First-principles data

According to DFT-r2SCAN, Y2Zn17 (space group R-3m) ((0001)-plane biaxial strain: +2.4%) has a unit-cell parameter a of 9.080 Å, a c lattice constant of 12.82 Å, a mass density of 7.016 g cm⁻³, a mean NN distance of 2.608 Å, a distance from zinc to the closest atom in its first coordination shell of 2.538 Å and a longest Zn–neighbour distance in the first coordination sphere of 3.221 Å. Experiment gives unstrained Y2Zn17 (R-3m) a = 8.971, c = 13.139 Å (single crystal, single-crystal diffraction).

At the DFT-HSE06 level, Pb2CdSnTe4 (space group R3m) (at 1 GPa) shows a unit-cell parameter a of 4.479 Å, a c lattice constant of 43.53 Å, a mass density of 7.614 g cm⁻³, a mean NN distance of 3.129 Å, a distance from tin to the closest atom in its first coordination shell of 3.138 Å and a longest Sn–neighbour distance in the first coordination sphere of 3.158 Å.

According to r²SCAN+D3(BJ), ordered TiTaSe3.5Te0.5 (space group Pm) ((001)-plane biaxial strain: -2%) has a unit-cell parameter a of 6.005 Å, a length of lattice vector b of 3.457 Å, a c lattice constant of 12.72 Å, a mass density of 7.159 g cm⁻³, a mean NN distance of 2.566 Å and a distance from tantalum to the closest atom in its first coordination shell of 2.579 Å.

At the DFT-HSE06 level, CaCdPH (space group P63mc) shows a unit-cell parameter a of 4.249 Å, a c lattice constant of 9.813 Å, a mass density of 3.994 g cm⁻³, a mean NN distance of 2.208 Å, a distance from phosphorus to the closest atom in its first coordination shell of 2.578 Å and a longest P–neighbour distance in the first coordination sphere of 2.578 Å.

At the DFT-PBEsol level, CoFe (space group Cmme) shows a unit-cell parameter a of 2.775 Å, a length of lattice vector b of 3.960 Å, a c lattice constant of 7.904 Å, a mass density of 8.778 g cm⁻³ and a mean NN distance of 2.406 Å. Experiment gives CoFe (phase not stated) a density of 8031 kg/m³.

At the DFT-r2SCAN level, AgAuCu2In8 (space group I4/mmm) (remark: doubtful: the k-mesh, or the interpolation on it, may be too coarse) shows a unit-cell parameter a of 6.385 Å and a c lattice constant of 13.11 Å.

At the DFT-r2SCAN level, HgCr2O4 (space group I41/amd) shows a unit-cell parameter a of 6.160 Å, a c lattice constant of 8.622 Å, a mass density of 7.484 g cm⁻³, a mean NN distance of 2.033 Å, a distance from mercury to the closest atom in its first coordination shell of 2.192 Å and a longest Hg–neighbour distance in the first coordination sphere of 2.192 Å. Experimentally, HgCr2O4 (cubic F, Fd-3m) has a density of 7540 kg/m³.

At the DFT-r2SCAN level, Nb5CN4 (space group R-3m) shows a unit-cell parameter a of 3.137 Å, a c lattice constant of 38.27 Å, a mass density of 8.136 g cm⁻³, a mean NN distance of 2.196 Å, a distance from niobium to the closest atom in its first coordination shell of 2.177 Å and a longest Nb–neighbour distance in the first coordination sphere of 2.283 Å.

According to DFT-r2SCAN, Zr3CN2 (space group P-6m2) has a unit-cell parameter a of 3.221 Å, a c lattice constant of 16.59 Å, a mass density of 6.988 g cm⁻³ and a mean NN distance of 2.288 Å.

According to DFT-r2SCAN, ScCrO4 (space group I41/amd) (FM state) has a unit-cell parameter a of 6.797 Å, a c lattice constant of 6.093 Å, a mass density of 3.798 g cm⁻³ and a mean NN distance of 1.775 Å.

According to DFT-PBEsol, Na2AuCoO4 (space group Pm) (at 4 gigapascals) has a unit-cell parameter a of 3.286 Å, a length of lattice vector b of 5.630 Å, a c lattice constant of 5.704 Å, a mass density of 6.013 g cm⁻³, a mean NN distance of 1.959 Å and a distance from gold to the closest atom in its first coordination shell of 1.975 Å.

At the DFT-r2SCAN level, Bi2GeO5 (space group Cmc21) (-1% biaxial strain in the (100) plane) shows a unit-cell parameter a of 15.85 Å, a length of lattice vector b of 5.466 Å, a c lattice constant of 5.346 Å, a mass density of 8.182 g cm⁻³, a mean NN distance of 1.964 Å and a distance from oxygen to the closest atom in its first coordination shell of 1.734 Å. As measured, Bi2GeO5 (Cmc21) has a = 15.667, b = 5.493, c = 5.376 Å (diffraction, on the paper's own axes).

At the DFT-r2SCAN level, RuInO4 (space group P21/c) (+3% biaxial strain in the (001) plane) shows a unit-cell parameter a of 5.856 Å, a length of lattice vector b of 4.901 Å, a c lattice constant of 5.499 Å, a mass density of 6.342 g cm⁻³, a mean NN distance of 1.974 Å and a distance from oxygen to the closest atom in its first coordination shell of 1.932 Å.

According to DFT-r2SCAN, Fe6Si (space group R-3m) (no spin) has a unit-cell parameter a of 3.858 Å, a c lattice constant of 16.71 Å, a mass density of 8.402 g cm⁻³ and a mean NN distance of 2.298 Å.

According to DFT-r2SCAN, Co7Si (space group Fm-3m) has a unit-cell parameter a of 7.022 Å, a mass density of 8.454 g cm⁻³ and a mean NN distance of 2.483 Å.

According to r²SCAN+D3(BJ), C16H14IN3S2 (space group P1) has a unit-cell parameter a of 4.017 Å, a length of lattice vector b of 7.756 Å, a c lattice constant of 13.10 Å, a mass density of 1.812 g cm⁻³, a mean NN distance of 1.219 Å and a distance from hydrogen to the closest atom in its first coordination shell of 1.074 Å.

At the DFT-HSE06 level, KAlSeS (space group C2) shows a unit-cell parameter a of 8.159 Å, a length of lattice vector b of 11.10 Å, a c lattice constant of 5.954 Å, a mass density of 2.503 g cm⁻³ and a mean NN distance of 2.553 Å.

At the DFT-PBEsol level, U2Rh2Sn (space group P4/mbm) shows a unit-cell parameter a of 7.531 Å, a c lattice constant of 3.484 Å, a mass density of 13.46 g cm⁻³, a mean NN distance of 2.762 Å, a distance from uranium to the closest atom in its first coordination shell of 2.721 Å and a longest U–neighbour distance in the first coordination sphere of 2.885 Å. When it is measured, a = 7.529 Å.

According to DFT-r2SCAN, ordered In0.75Ga0.25P (space group R-3m) has a unit-cell parameter a of 3.819 Å, a c lattice constant of 37.50 Å, a mass density of 5.658 g cm⁻³, a mean NN distance of 2.683 Å, a distance from gallium to the closest atom in its first coordination shell of 2.606 Å and a longest Ga–neighbour distance in the first coordination sphere of 2.606 Å.

According to HSE06+D3, SbCl5 (space group P63/mmc) (at 1.5 GPa) has a unit-cell parameter a of 7.198 Å, a c lattice constant of 7.722 Å, a mass density of 2.866 g cm⁻³, a mean NN distance of 2.303 Å, a distance from antimony to the closest atom in its first coordination shell of 2.286 Å and a longest Sb–neighbour distance in the first coordination sphere of 2.337 Å. In the lab, SbCl5 (hexagonal, P63/mmc) at ambient pressure shows a = 7.49, c = 8.01 Å.

According to DFT-r2SCAN, Ti8Co7Ir (space group I4/mmm) has a unit-cell parameter a of 8.496 Å, a c lattice constant of 6.020 Å, a mass density of 7.549 g cm⁻³, a mean NN distance of 2.582 Å, a distance from titanium to the closest atom in its first coordination shell of 2.570 Å and a longest Ti–neighbour distance in the first coordination sphere of 3.053 Å.

At the DFT-r2SCAN level, Zr6CuSn (space group Pm-3) (uniaxial [111] strain of +2%) shows a unit-cell parameter a of 5.552 Å, a mass density of 7.081 g cm⁻³, a mean NN distance of 2.803 Å, a distance from tin to the closest atom in its first coordination shell of 3.102 Å, a longest Sn–neighbour distance in the first coordination sphere of 3.136 Å and a ⟨ε_⊥⟩ of -0.599 %.

At the DFT-HSE06 level, CaTiP2O8 (space group C2/m) shows a unit-cell parameter a of 8.040 Å, a length of lattice vector b of 5.213 Å, a c lattice constant of 7.051 Å, a mass density of 3.124 g cm⁻³, a mean NN distance of 1.622 Å and a β (conventional cell) of 91.09 °.

At the DFT-HSE06 level, SrPbMo2O8 (space group I-4) (uniaxial [001] strain of -1.6%) shows a unit-cell parameter a of 5.474 Å, a c lattice constant of 11.91 Å, a mass density of 5.720 g cm⁻³, a mean NN distance of 1.902 Å, a distance from lead to the closest atom in its first coordination shell of 2.600 Å and a longest Pb–neighbour distance in the first coordination sphere of 2.668 Å.

According to DFT-r2SCAN, Hf3Ru2Ni (space group P4/mmm) has a unit-cell parameter a of 3.205 Å, a c lattice constant of 9.647 Å, a mass density of 13.34 g cm⁻³ and a mean NN distance of 2.773 Å.

According to r²SCAN+D3(BJ), Zr3SSe3Te2 (space group P3m1) ((0001)-plane biaxial strain: -2.4%) has a unit-cell parameter a of 3.729 Å, a c lattice constant of 19.27 Å, a mass density of 5.708 g cm⁻³, a mean NN distance of 2.690 Å, a distance from sulfur to the closest atom in its first coordination shell of 2.565 Å and a longest S–neighbour distance in the first coordination sphere of 2.565 Å.

At the r²SCAN+D3(BJ) level, ZrS2O6 (space group P-3m1) shows a unit-cell parameter a of 5.332 Å, a mass density of 3.187 g cm⁻³ and a mean NN distance of 1.584 Å.

According to HSE06+D3, ScSb3Se4Te2 (space group Cm) (uniaxial [010] strain of -2%) has a unit-cell parameter a of 20.24 Å, a length of lattice vector b of 3.934 Å, a c lattice constant of 7.306 Å, a mass density of 5.632 g cm⁻³, a mean NN distance of 2.711 Å and a distance from selenium to the closest atom in its first coordination shell of 2.641 Å.

At the DFT-r2SCAN level, HfCuGeSi (space group P4/nmm) shows a unit-cell parameter a of 3.722 Å, a c lattice constant of 8.996 Å, a mass density of 9.136 g cm⁻³ and a mean NN distance of 2.545 Å.

At the DFT-PBEsol level, FeNi6Ge (space group P4/mmm) (uniaxial [001] strain of +1.6%) shows a unit-cell parameter a of 3.494 Å, a c lattice constant of 7.111 Å, a mass density of 9.194 g cm⁻³, a mean NN distance of 2.470 Å, a distance from germanium to the closest atom in its first coordination shell of 2.471 Å and a longest Ge–neighbour distance in the first coordination sphere of 2.515 Å.

At the DFT-HSE06 level, scheelite-type yttrium vanadate (uniaxial [001] strain of -4.5%) shows a unit-cell parameter a of 5.084 Å, a c lattice constant of 10.70 Å, a mass density of 4.896 g cm⁻³, a mean NN distance of 1.812 Å, a distance from yttrium to the closest atom in its first coordination shell of 2.315 Å and a longest Y–neighbour distance in the first coordination sphere of 2.381 Å. Experimentally, unstrained YVO4 (I41/a) has a = 5.04, c = 11.24 Å (powder, X-ray diffraction). Experimentally, unstrained YVO4 (I41/amd) has a density of 4.22 g/cm³ (298 K).

According to DFT-r2SCAN, Cr3Rh4 (space group I4/mmm) (-3% biaxial strain in the (001) plane) has a unit-cell parameter a of 2.559 Å, a c lattice constant of 26.56 Å, a mass density of 10.84 g cm⁻³, a mean NN distance of 2.550 Å, a distance from rhodium to the closest atom in its first coordination shell of 2.550 Å and a longest Rh–neighbour distance in the first coordination sphere of 2.788 Å.